Calculated properties

crystal, space group, case, measured, method, remark, result
pyrite-type PdSb₂, -, "(001) slab, 9.7 Å thin film", -, PBEsol, -, nearest-neighbor distance averaged over all atoms 2.630 Å; slab thickness between the outermost nuclei 7.764 Å; minimum distance between any two atoms 2.613 Å
AlGaS₃, "Cm, no. 8", -, -, HSE06@PBE, -, calculated energy gap 2.22 eV
zinc-blende CdTe, F-43m, "(110) surface, 9.2 Å film", CdTe (F-43m): electron affinity = 4.28 eV, PBEsol, -, electron affinity 3.86 eV
InSb, -, "(110) slab, thickness of about 12 Å, with substitution of the outermost Sb by As", -, HSE06@PBE, -, electron affinity 4.01 eV
GeSi₇, "P4̄3m, no. 215", "point defect Geᵢ⁰, 32-site supercell, μ_Ge at the Ge-rich limit", -, PBEsol, doubtful: it includes the strain energy of another functional's geometry, formation enthalpy 3.30 eV
rock-salt InN, Fm-3m, -, "InN (P63mc): formation enthalpy = -4.2 kcal/mol, or -0.0911 eV/atom (298 K)", MACE-MPA-0 (machine-learned potential), -, formation energy from the elements 0.25 eV atom⁻¹
ZrGeO₄, "Cmmm, no. 65", "(010) slab, 16.9 Å thin film", -, PBEsol, -, electron affinity 6.28 eV
ReMoS₄, "Cm, no. 8", "ultrathin sheet, number of layers: 2", -, LDA, -, cleavage energy E_cl 0.34 J m⁻²
Si₄C₃Ge, "Cm, no. 8", "(010) slab, 4.8 Å thin film", -, PBEsol, -, work function φ 5.03 eV
Ge₂SSe, "P2₁/m, no. 11", "ultrathin sheet, number of layers: 2", "bulk Ge2SSe (alloy, Pnma): band gap = 1.38 eV (polarised absorption and photoreflectance)", HSE06@PBE, -, calculated energy gap 1.76 eV
AlB2-type ZrB2, P6/mmm, "Hf substituting for Zr, 1 in 8", -, PBEsol, -, DOS within ~0.4 eV of E_F 0.096 states/eV per atom
TiGe₃O₈, "Imm2, no. 44", -, -, MACE-MPA-0 (machine-learned potential), -, formation energy from the elements -1.96 eV atom⁻¹
B3 AlP, -, "(110) slab, 5.8 Å thin film", bulk AlP (F-43m): smallest direct gap = 3.62 eV (experimental value from Madelung's handbook), HSE06@PBE, -, calculated E_g^dir 1.295 eV
HfTiS2Se2, Pm, "N substituting for S (next to 2 Hf and 1 Ti), 1 in 8", -, rev-vdW-DF2, doubtful: it includes the strain energy of another functional's geometry, substitutional energy 0.89 eV
CdHg4Te5, R3m, "(11-20) surface, 6.9 Å film", -, LDA, doubtful: it includes the strain energy of another functional's geometry, specific surface energy 0.29 J m⁻²
fluorite-type Al₂Pt, "Fm3̄m, no. 225", "(110) slab, 10.5 Å thin film", -, PBE, doubtful, DOS within ~0.2 eV of E_F 0.438 states/eV per atom
NbVN2, P3m1, "(11-20) surface, 7.7 Å film", -, WC, doubtful: it includes the strain energy of another functional's geometry, specific surface energy 1.75 J m⁻²
Sc2InGaN4, P21/m, "(010) surface, 4.7 Å film", -, PET-MAD-S 1.6 (machine-learned potential), -, specific surface energy 2.38 J m⁻²
AgNiMn₂, "P4/mmm, no. 123", -, -, MACE-MPA-0 (machine-learned potential), -, lowest q = 0 optical phonon frequency ν_opt (minus sign if imaginary) 106.0 cm-1
ZnCdMg₂O₄, "P3m1, no. 156", "point defect Znᵢ⁰, 32 atoms per supercell, pure elements as reference", -, SevenNet-l3i5 (machine-learned potential), -, formation enthalpy 1.91 eV
In2Si2O7, C2/m, -, -, LDA, -, formation energy from the elements -2.63 eV atom⁻¹
InScGeSiO₇, "P1, no. 1", -, -, SevenNet-l3i5 (machine-learned potential), -, mean atomic volume 12.6 Å3/atom
SnBaS₂, "P2₁/c, no. 14", "(010) slab, 6.0 Å thin film", -, r2SCAN, -, valence band maximum below the vacuum level 4.00 eV
SrSnP, P4/nmm, -, -, SevenNet-l3i5 (machine-learned potential), -, mean atomic volume 29.1 Å3/atom